- CuHg2GaS4 [I-4, #82]: r2SCAN+rVV10+SOC theoretical energy band gap 0.2 eV
- MgSeO4 [I-4], -0.75% biaxial strain in the (001) plane: DFT-HSE06 theoretical energy band gap 6.3 eV
- MgZnSe2 [R-3m, #166], +2% biaxial strain in (0001), no Poisson relaxation: DFT-HSE06 theoretical energy band gap 1.2 eV
- Li2KInCl6 [R-3, #148]: DD-r2SCANH theoretical energy band gap 7.6 eV
- L12 Fe3Pt [Pm-3m, #221], (111) plane strained biaxially by +1.5%: DFT-HSE06 theoretical energy band gap 0.0 eV
- TaNbAu [P4/nmm, #129], in the unit cell of TaNbPd: HSE12 theoretical energy band gap 0.0 eV
- CdInAlSe4 [I-4, #82]: r2SCAN+D3(BJ)-ATM theoretical energy band gap 1.9 eV
- CsBr [P63/mmc]: DFT-HSE06 theoretical energy band gap 5.4 eV [expt.: CsBr (Pm-3m): band gap = 7.3 eV]
- InNbO4 [P21/c]: DFT-r2SCAN theoretical energy band gap 2.5 eV
- Ca3SnGe2Te6 [P1, #1]: DFT-HSE06 theoretical energy band gap 1.0 eV
- AuAg2Zn [P4/mmm, #123], in the unit cell of AuCu2Zn: HISS theoretical energy band gap 0.0 eV
- SrLiBi [P-6m2, #187]: GW (G0W0 from r2SCAN) theoretical energy band gap 0.9 eV
- LaFeF6 [Fm-3m], -0.8% biaxial strain in the (110) plane: CAM-B3LYP theoretical energy band gap 8.5 eV
- Ti4AuSnC2 [P-6m2, #187]: DFT-r2SCAN theoretical energy band gap 0.0 eV
- TiVP [Pmmn, #59]: DFT-HSE06 theoretical energy band gap 0.0 eV
- NaRhSe2 [P-3m1, #164]: HSEsol theoretical energy band gap 1.6 eV
- ScAlGe [P2_1/m, #11]: DFT-HSE06 theoretical energy band gap 0.0 eV
- KNaCs2Se2 [P4mm]: DFT-HSE06 theoretical energy band gap 2.2 eV
- ScZrRuPt [F-43m, #216], (001) plane strained biaxially by -1%: DFT-HSE06 theoretical energy band gap 0.0 eV
- GaAl2P2Sb [P3m1, #156]: DFT-HSE06 theoretical energy band gap 0.8 eV
- WPt5Al4 [P4/mmm]: DFT-HSE06 theoretical energy band gap 0.0 eV
- RbAuH2I4 [I222, #23], in the unit cell of RbAgH2I4: DFT-HSE06 theoretical energy band gap 3.2 eV
- NiAs-type ScTe, uniaxial strain ∥ [1-100]: -2%: DFT-HSE06 theoretical energy band gap 0.0 eV
- MgCu2GeTe4 [I-42m, #121], in the unit cell of MgCu2SiTe4: DFT-HSE06 theoretical energy band gap 0.9 eV
- K2CrOCl5 [Cm, #8]: rev-vdW-DF2+U theoretical energy band gap 1.1 eV
- Pt3TeS2Se3 [P3m1, #156]: rVV10 theoretical energy band gap 0.0 eV
- Zn2Al [Cmmm, #65]: HISS theoretical energy band gap 0.0 eV
- NiBi2 [C2/m, #12]: HISS theoretical energy band gap 0.0 eV
- TiNbCu2 [P4/mmm, #123], in the unit cell of TiNbZn2: r2SCAN+D3(BJ) theoretical energy band gap 0.0 eV
- V2TaC2 [C2/c]: OFR2 theoretical energy band gap 0.0 eV
- ZnPt5P [P4/mmm, #123]: DFT-HSE06 theoretical energy band gap 0.0 eV
- Li2SiSSe2 [Cmc2_1, #36], in the unit cell of Li2GeSSe2: DFT-PBEsol theoretical energy band gap 2.3 eV